DFT results

DFT-r2SCAN gives ThMn$_{2}$GaGe [I4mm, no. 107] a net magnetization of 0.00 Bohr magnetons per atom.

DFT-r2SCAN gives gamma''-NbNi$_{3}$ [I4/mmm, no. 139] a density ρ of 9.26 g/cm³, a formation energy with respect to competing phases of 7 meV per atom, an energy of cohesion of 5.37 eV per atom and a DOS(E$_{F}$) of 0.38 per eV per atom.

r2SCAN+rVV10 gives CsFe$_{2}$F$_{6}$ [Imma, no. 74] a computed energy gap of 0.00 eV.

DFT-r2SCAN predicts that Cm$_{2}$SeF$_{4}$ [R-3m, no. 166] has a density ρ of 9.83 g/cm³, a formation energy with respect to competing phases of -7 meV per atom and an energy of cohesion of 5.70 eV per atom.

DFT-r2SCAN gives Li2CaZn5Fe2O10 [P1] (remark: the magnetic order is undecided) a net magnetization of 0.00 Bohr magnetons per atom.

DFT-r2SCAN predicts that Mn2Cu4InSn [P4/mmm] has a formation energy per atom of -0.03 eV per atom.

r2SCAN+rVV10 gives La$_{3}$CrSbN$_{3}$ [P6$_{3}$/m, no. 176] a density ρ of 6.39 g/cm³, a formation energy with respect to competing phases of 15 meV per atom and an energy of cohesion of 5.62 eV per atom.

r2SCAN+U predicts that FePO4 [P63] has a maximum local magnetic moment of 3.85 μB, a volume magnetization μ$_{0M}$ of 0.00 T and a magnetic energy difference ΔE = E$_{other}$ − E$_{FM}$ (lowest-energy other order) of -18 meV per magnetic atom. Experimentally, FePO4 (Pnma) has an ordered moment of 4.15 μB (for Fe, at 2 K, by neutron diffraction, on a powder).

DFT-HSE06 gives CsCu$_{2}$Sc$_{3}$Te$_{6}$ [C2/m, no. 12] a computed energy gap of 0.75 eV.

DFT-r2SCAN predicts that beta-tin elemental silicon [I4$_{1}$/amd, no. 141] has a formation energy per atom of 0.43 eV per atom.

DFT-r2SCAN gives Li$_{2}$Pt [P6/mmm, no. 191] a volume of 13.3 Å³/atom. Measurements on it find a volume of 13.46 Å³/atom (diffraction).

HSE06 with spin-orbit coupling predicts that HeZnTe [F-43m, no. 216] has a HSE06 overall share of conduction-band-edge spins along a single axis of 33 %, a valley splitting at the valence band maximum (HSE06) of 0.000 meV and an offset of the smallest direct gap above the band gap from the HSE06 hybrid functional with spin-orbit interaction of 0.36 eV.

DFT-r2SCAN gives Ra2BaTeO6 [R-3] a computed energy gap of 4.05 eV.

r2SCAN+rVV10 gives Rb$_{2}$NaCuCl$_{6}$ [Fm-3m, no. 225] a formation energy per atom of -1.62 eV per atom.

DFT-r2SCAN predicts that A15 V$_{3}$Ir [Pm-3n, no. 223] has a shear modulus of elasticity of 134 GPa and a modulus of elasticity of 343 GPa.

DFT-r2SCAN predicts that FeCoSi [Pnma, no. 62] has a net magnetization of 1.01 Bohr magnetons per atom.